{"compound": "trigonal BeMgO₂", "space_group": "P3m1", "method": "mBJ", "calculated smallest valence-to-conduction band gap at the same k-point [eV]": 5.934}
{"compound": "pyrochlore cadmium pyrotantalate", "system": "uniaxial strain ∥ [110]: +3%, transverse dimensions constant", "method": "PBEsol", "E_strained − E_unstrained [meV/atom]": 9.142, "uniaxial stress σ (positive in tension) [GPa]": 7.845}
{"compound": "orthorhombic LuNbSi₂", "space_group": "Pmc2₁", "method": "PET-OMAD-S (machine-learned potential)", "compression modulus [GPa]": 138}
{"compound": "orthorhombic Ti₂NbN₃", "space_group": "Immm", "system": "uniaxially strained by -1.5% along [100]", "method": "PBE", "cell volume per atom [A^3/atom]": 10}
{"compound": "monoclinic Li₄HfCO₆", "space_group": "C2", "method": "r²SCAN+rVV10", "cell volume per atom [A^3/atom]": 11}
{"compound": "tetragonal FePtNi₃", "space_group": "I4mm", "method": "PBE", "lattice constant a [Å]": 2.619, "lattice parameter c [Å]": 17.76, "crystal density [g/cm³]": 11.64, "average distance from each atom to its closest neighbor [Å]": 2.529, "shortest Fe nearest-neighbour distance [Å]": 2.508, "largest Fe–ligand distance in the first coordination shell [Å]": 2.619}
{"compound": "YInAlN3", "space_group": "Imm2", "system": "at 8 GPa", "method": "r²SCAN", "cell volume per atom [A^3/atom]": 12}
{"compound": "tetragonal CdHgTe₂", "space_group": "P4̄m2", "method": "Stillinger-Weber (force field)", "cell volume per atom [A^3/atom]": 34}
{"compound": "VCuCl2F", "space_group": "C2/m", "method": "PBEsol", "remark": "doubtful: it relaxed to a cell whose proportions differ from the given one's by over 8%", "cell volume per atom [A^3/atom]": 17}
{"compound": "hexagonal Li₆CoSb₂", "space_group": "P6̄2m", "method": "LDA", "remark": "doubtful: it includes the strain energy of another functional's geometry", "enthalpy of formation [eV per atom]": -0.1}
{"compound": "orthorhombic CaSrNb₂O₆", "space_group": "Pmm2", "method": "MACE-MPA-0 (machine-learned potential)", "enthalpy of formation [eV per atom]": -2.9}
{"compound": "Fe2Se3O9", "space_group": "P63/m", "system": "+3% uniaxial strain along [0001]", "method": "r²SCAN", "remark": "not the ground state", "largest atomic spin magnetic moment [Bohr magnetons]": 4.119, "E_strained − E_unstrained [meV/atom]": 3.944, "uniaxial stress σ (positive in tension) [GPa]": 3.302}
{"compound": "rhombohedral NaSn₂As₂", "space_group": "R3̄m", "method": "LDA", "cell volume per atom [A^3/atom]": 25, "experiment": "volume = 25.55 Å³/atom (diffraction)"}
{"compound": "monoclinic In₂Sb₂S₃Te₃", "space_group": "Cm", "method": "PBEsol", "average of the 6 shortest interatomic distances from the In site [Å]": 2.915}
{"compound": "MgZnO2", "space_group": "Cm", "method": "SevenNet-0 (machine-learned potential)", "cell volume per atom [A^3/atom]": 12}
{"compound": "tetragonal HfZrSiGeO₈", "space_group": "I4̄m2", "system": "uniaxially strained by +1.5% along [110]", "method": "PBE", "calculated band gap [eV]": 4.7}
{"compound": "hexagonal niobium phosphide", "space_group": "P6̄m2", "method": "MACE-MPA-0 (machine-learned potential)", "arithmetic mean of the Voigt and Reuss shear moduli [GPa]": 115.6, "Young's modulus (Voigt–Reuss–Hill average) [GPa]": 290.6, "elastic constant C11 [GPa]": 304.1, "elastic constant C12 [GPa]": 125.9, "elastic constant C13 [GPa]": 134.4, "elastic constant C33 [GPa]": 419.0}
{"compound": "trigonal W₃MoS₄Se₄", "space_group": "P3m1", "system": "-2% (0001) biaxial strain", "method": "PET-OMat-S+D3(BJ) (machine-learned potential)", "cell volume per atom [A^3/atom]": 18}
{"compound": "hexagonal CoPd", "space_group": "P6̄m2", "method": "optB88-vdW", "DOS within ~0.2 eV of E_F [states/eV per atom]": 1.037, "Fermi-surface average of v_F [10⁵ m/s]": 3.279, "DOS spin polarization near E_F [%]": -74.65, "largest atomic spin magnetic moment [Bohr magnetons]": 1.850, "experiment": "CoPd (alloy, Fm-3m): ordered moment = 2 μB (for Co, neutron diffuse scattering)"}
{"compound": "orthorhombic Li₇Sn₂", "space_group": "Cmmm", "method": "r²SCAN", "lattice constant a [Å]": 9.764, "b-axis length [Å]": 13.76, "lattice parameter c [Å]": 4.693, "crystal density [g/cm³]": 3.014, "average distance from each atom to its closest neighbor [Å]": 2.725, "shortest Sn nearest-neighbour distance [Å]": 2.812, "experiment": "a = 9.8, b = 13.8, c = 4.75 Å (diffraction, on the paper's own axes), density = 2.99 g/cm³ (Ge2Li7 type)"}
{"compound": "tin(II) sulfide", "system": "isolated sheet, keeping the SnSe lattice", "method": "PBE", "remark": "without LO-TO splitting", "highest Γ-point phonon frequency [cm-1]": 301}
{"compound": "trigonal RuCo₂Si₆", "space_group": "P3̄m1", "method": "LDA", "enthalpy of formation [eV per atom]": -0.5}
{"compound": "Pt7Sb", "space_group": "Fm-3m", "method": "PET-OMAD-S (machine-learned potential)", "enthalpy of formation [eV per atom]": -0.1}
{"compound": "monoclinic EuInAlO₄", "space_group": "C2", "method": "PBE+U", "enthalpy of formation [eV per atom]": -2.7}